{"formula": "monoclinic B2Bi4O9", "sg": "P2_1/c, no. 14", "xc": "DFT (r2SCAN)", "remark": "without LO-TO splitting", "highest phonon wavenumber at q = 0 (without LO–TO splitting) [cm^-1]": 1326}
{"formula": "Ni3TeO8", "sg": "P2", "xc": "r²SCAN+U", "remark": "without LO-TO splitting", "highest phonon wavenumber at q = 0 (without LO–TO splitting) [cm^-1]": 717}
{"formula": "rhombohedral Ni2PtSi4", "sg": "R-3m, no. 166", "xc": "DFT (r2SCAN)", "remark": "without LO-TO splitting", "highest phonon wavenumber at q = 0 (without LO–TO splitting) [cm^-1]": 386}
{"formula": "cubic AlAu2Sc", "sg": "Fm-3m, no. 225", "xc": "DFT (r2SCAN)", "remark": "without LO-TO splitting", "highest phonon wavenumber at q = 0 (without LO–TO splitting) [cm^-1]": 236}
{"formula": "antiperovskite CSc3Sn", "xc": "DFT (r2SCAN)", "remark": "without LO-TO splitting", "highest phonon wavenumber at q = 0 (without LO–TO splitting) [cm^-1]": 502}
{"formula": "hexagonal CrGaLa3S7", "sg": "P6_3, no. 173", "xc": "DFT (r2SCAN)", "remark": "has imaginary modes; without LO-TO splitting", "highest phonon wavenumber at q = 0 (without LO–TO splitting) [cm^-1]": 382}
{"formula": "monoclinic InSe", "sg": "C2/m, no. 12", "observed": "InSe (gamma (layered), R3m): highest zone-centre phonon = 227 cm⁻¹ (Raman)", "xc": "r²SCAN+rVV10", "remark": "without LO-TO splitting", "highest phonon wavenumber at q = 0 (without LO–TO splitting) [cm^-1]": 227}
{"formula": "tetragonal CuF6V", "sg": "I4/mmm, no. 139", "xc": "DFT (r2SCAN)", "remark": "has imaginary modes; without LO-TO splitting", "highest phonon wavenumber at q = 0 (without LO–TO splitting) [cm^-1]": 659}